Computed values

Task: estimate the GGA-PBE result for half-Heusler ZrNiSn in F-43m, No. 216.
Answer: formation energy -0.69 eV atom⁻¹

As measured, Na2SrGeS4 (R3c) has a band gap of 3.8 eV (powder, optical absorption edge).
Q: What does G0W0 and the Bethe-Salpeter equation, for the lowest exciton, which may be dark or indirect give for Na2SrGeS4 in R3c, No. 161 (structure from r2SCAN relaxation)?
A: The calculated opt. band gap is 3.99 eV.